Simulation summary

Task: estimate the TM result for TiMoCu (space group P4/nmm).
Answer: average volume per atom 14.4 A^3/atom

Task: estimate the r2SCAN result for Mg3NCl2I (space group Pm).
Answer: average volume per atom 23.6 A^3/atom

Q: What does HISS give for tetragonal Cu<sub>2</sub>ZnPbSe<sub>4</sub> (space group I-4, No. 82) (P = 6 GPa)?
A: The average volume per atom is 21.9 A^3/atom.

Q: What does PBEsol give for monoclinic LaBrI<sub>2</sub> (space group P2<sub>1</sub>/m, No. 11)?
A: The average volume per atom is 35.0 A^3/atom.

Q: What does r2SCAN give for monoclinic Hf<sub>3</sub>MoGa<sub>2</sub> (space group P2/m, No. 10)?
A: The average volume per atom is 18.1 A^3/atom.

Q: What does PET-MAD-S 1.6 (machine-learned potential) give for orthorhombic BaMgSe<sub>2</sub> (space group Pmmn, No. 59)?
A: The average volume per atom is 28.9 A^3/atom.

Q: What does PBE0 give for BaSrZnP₂ (space group Cmc2₁)?
A: The average volume per atom is 26.9 A^3/atom.

Q: What does r2SCAN+SOC give for InLaPt4 (space group F-43m)?
A: The average volume per atom is 19.0 A^3/atom.

Task: estimate the r2SCAN+D3(BJ) result for triclinic Se<sub>5</sub>S<sub>3</sub> (space group P1, No. 1) (P = 8 GPa).
Answer: average volume per atom 21.1 A^3/atom

Q: What does PBEsol give for orthorhombic Pr<sub>2</sub>CuNi<sub>3</sub>B<sub>4</sub> (space group C222, No. 21)?
A: The average volume per atom is 12.3 A^3/atom.

Q: What does PBEsol give for hexagonal LaAgAs (space group P6<sub>3</sub>/mmc, No. 194)?
A: The average volume per atom is 22.9 A^3/atom.

Task: estimate the PBEsol result for trigonal CaMg<sub>2</sub>Sb<sub>2</sub> (space group P-3m1, No. 164) (uniaxial strain ∥ [11-20]: +1%).
Answer: average volume per atom 28.0 A^3/atom
Experimentally, unstrained CaMg2Sb2 (P-3m1) has a volume of 28.51 Å³/atom (diffraction).

Q: What does r2SCAN give for cubic Fr<sub>2</sub>LuAgI<sub>6</sub> (space group Fm-3m, No. 225)?
A: The average volume per atom is 43.6 A^3/atom.

Q: What does r2SCAN give for cubic Hf<sub>2</sub>TiAl (space group Fm-3m, No. 225) (remark: doubtful)?
A: The average volume per atom is 19.4 A^3/atom.

Task: estimate the PBEsol result for emplectite (CuBiS<sub>2</sub>) (P = 3 GPa).
Answer: average volume per atom 20.3 A^3/atom
Experimentally, CuBiS2 (Pnma) at ambient pressure has a volume of 21.85 Å³/atom (diffraction).

Task: estimate the MS-PBEl result for tetragonal Hf<sub>2</sub>TiNbN (space group P4/mmm, No. 123).
Answer: average volume per atom 16.4 A^3/atom

Task: estimate the r2SCAN+D4 result for RbCdF2Br (space group P4mm).
Answer: average volume per atom 24.1 A^3/atom

Task: estimate the r2SCAN result for tetragonal Co<sub>2</sub>NbSi<sub>2</sub> (space group I4/mmm, No. 139).
Answer: average volume per atom 12.6 A^3/atom

Task: estimate the LDA result for trigonal SiGe<sub>4</sub>C (space group P3m1, No. 156).
Answer: average volume per atom 17.9 A^3/atom

Q: What does r2SCAN give for orthorhombic Ca<sub>2</sub>Al<sub>2</sub>Se<sub>5</sub> (space group Ima2, No. 46)?
A: The average volume per atom is 24.5 A^3/atom.

Q: What does PET-MAD-S 1.6 (machine-learned potential) give for TaNbWSi6 (space group P2)?
A: The average volume per atom is 14.0 A^3/atom.

Task: estimate the MACE-MPA-0+D3(BJ) (machine-learned potential) result for AgInSTe (space group I212121).
Answer: average volume per atom 28.5 A^3/atom

Q: What does PBEsol give for tetragonal Cr<sub>2</sub>Mn<sub>3</sub>Al (space group P4/mmm, No. 123) (+3% equibiaxial strain in (001))?
A: The average volume per atom is 11.5 A^3/atom.

Task: estimate the PBEsol result for orthorhombic Mg<sub>2</sub>Cd<sub>3</sub>ZnTe<sub>6</sub> (space group C222, No. 21).
Answer: average volume per atom 32.8 A^3/atom

Task: estimate the rVV10 result for PtTe (space group R-3m) (+1.2% uniaxial strain along [1-100]).
Answer: average volume per atom 24.5 A^3/atom
In experiments on unstrained PtTe (R-3m), the volume is 22.65 Å³/atom (diffraction).

Q: What does PET-OMat-S (machine-learned potential) give for Ir2CuAl (space group Fm-3m)?
A: The average volume per atom is 13.5 A^3/atom.

Task: estimate the HSE06 result for fluorite-type CoSi2 (space group Fm-3m).
Answer: average volume per atom 12.3 A^3/atom
In experiments on it, the volume is 12.87 Å³/atom (diffraction).

Q: What does rigid-ion Morse (force field) give for orthorhombic SnSiO<sub>4</sub> (space group Cmmm, No. 65)?
A: The average volume per atom is 10.1 A^3/atom.

Q: What does r2SCAN give for rhombohedral CaGeSe<sub>2</sub> (space group R-3m, No. 166)?
A: The average volume per atom is 24.6 A^3/atom.

Q: What does PET-OMat-S (machine-learned potential) give for orthorhombic Nb<sub>2</sub>Mo<sub>3</sub> (space group Fmmm, No. 69)?
A: The average volume per atom is 16.7 A^3/atom.

Task: estimate the PET-OMat-S (machine-learned potential) result for orthorhombic ruthenium diboride.
Answer: average volume per atom 9.0 A^3/atom
When it is measured, the volume is 8.97 Å³/atom (diffraction).

Q: What does PET-OMat-S (machine-learned potential) give for CuAl (space group P4mm)?
A: The average volume per atom is 13.5 A^3/atom.
When CuAl (C2/m) is measured, the volume is 14.03 Å³/atom (diffraction).